DFT results

At the DFT (r2SCAN) level, Ta5VNi2 (space group P-4m2) shows a D(E) averaged from about 0.4 eV below to about 0.4 eV above EF of 1.045 states/eV per atom and an energy of mixing ΔE_mix (reference states: Ta3Ni and V3Ni, both in space group Pm-3n) of 23.86 meV per atom.

According to HISS, the (010) surface of Sr2LuNbO6 (space group P21/c) (8.7 Å film) has an ionization energy of 7.06 eV.

At the hybrid DFT (HSE06) level, Ba2Cu3O5 (space group Immm) shows a D(E) averaged from about 0.2 eV below to about 0.2 eV above EF of 0.205 states/eV per atom.

According to DFT (PBEsol), the (11-20) face of CaMgAu2 (space group R-3m) (7.0 Å film) has a surface energy γ of 0.86 J m⁻².

According to HLE16, RaSr2F6 (space group I4/mmm) (remark: doubtful) has a directionally averaged hole effective mass (harmonic mean) of 4.384 m_0.

At the hybrid DFT (HSE06) level, a neutral Bi vacancy in AgInBi (space group F-43m) (24-atom cell, from the pure elements) (remark: doubtful: it includes the strain energy of another functional's geometry) shows a formation energy of 0.46 eV.

At the PET-MAD-S 1.6 (machine-learned potential) level, Ta5Au (space group Cmmm) shows a softest optical mode frequency at q = 0 (negative if unstable) of 72.67 cm^-1.

According to HSE12s, the (010) face of lithium metazirconate (space group Cmmm) (14.2 Å film) has a calculated Eg^dir of 6.130 eV. In the lab, bulk Li2ZrO3 (C2/c) shows a smallest direct gap of 5.5 eV (powder, UV-vis diffuse reflectance).

According to DFT (PBEsol), K2MgZrS4 (space group P2/m) has a calculated band gap of 1.12 eV.

According to DFT (PBEsol), Pd3PtCu2Al2 (space group Fmm2) has a polycrystalline P-wave velocity of 5.121 km/s, a S-wave velocity of the polycrystalline material of 2.522 km/s and a θD from the mean sound velocity of 354.5 K.

According to DFT (PBEsol), Fe5Pt3PdNi (space group P4mm) has a cell volume per atom of 12.9 Å³ per atom.

According to DFT (LDA), TaV2SnS8 (space group P2/m) (remark: doubtful) has a formation enthalpy of -0.87 eV atom⁻¹.

At the DFT (LDA) level, the (100) surface of ScIn3AlN5 (space group Imm2) (5.1 Å film) (remark: doubtful: the cell's symmetry or starting geometry may have kept it from a lower structure) shows a WF of 4.58 eV.

According to HISS, a 2D slab of ZrSn2S4Se2 (space group C2/m) (2 layers) has an electron effective mass of 0.76 m_0.

According to DFT (r2SCAN), the (11-20) surface of IrCo4Ni3 (space group P3m1) (5.1 Å film) has a surface energy γ of 2.49 J m⁻².

At the SOGGA level, a neutral As-on-Al antisite (site 2 of 2) in GaAl2BAs4 (space group R3m) (32-atom cell) (remark: doubtful) shows a total magnetic moment per cell of 0.189 Bohr magnetons and a maximum atom-resolved spin moment of 0.025 Bohr magnetons.

At the DFT (r2SCAN) level, In8NAs7 (space group R3) shows a mass density of 6.222 g/cm³, an avg. NN distance rNN of 2.494 angstrom, an a-axis lattice constant of 10.31 angstrom, a c-axis length of 12.68 angstrom and an average In nearest-neighbor distance of 2.424 angstrom.

According to PET-OMAD-S+D3(BJ) (machine-learned potential), a sheet of Hf2Zr2S7Se (space group Cm) (2 layers) has a cleavage energy Ecl of 0.71 J m⁻².

At the HISS level, the (11-20) surface of Ba4SSe3 (space group R-3m) (11.5 Å film) shows an electron affinity χ of 1.83 eV.

According to SOGGA, MgCu3O4 (space group Cmmm) (remark: doubtful: the cell's symmetry or starting geometry may have kept it from a lower structure) has a formation enthalpy of -1.02 eV atom⁻¹.

According to hybrid DFT (HSE06), SrMg2Al2N4 (space group Cm) has a cell volume per atom of 12.3 Å³ per atom.

At the DFT (PBEsol) level, the (010) face of PuCoC2 (space group Amm2) (4.5 Å film) shows a net magnetization of 1.22 μB/atom.

At the DFT (r2SCAN) level, a substitutional Ga impurity at the Al site in lithium aluminum ditelluride (space group I-42d) (1 in 16) shows an a-axis lattice constant of 6.389 angstrom, a c-axis length of 11.83 angstrom, an avg. dopant–NN distance (4 neighbors) of 2.635 angstrom and an atomic volume change ΔΩ/Ω0 of -0.011 %.

At the hybrid DFT (HSE06) level, a neutral Cd-on-Te antisite (next to 6 Pb) in Pb2CdSeTe2 (space group P3m1) (24-atom cell, from the pure elements) (remark: doubtful: it includes the strain energy of another functional's geometry) shows a formation energy of 2.44 eV.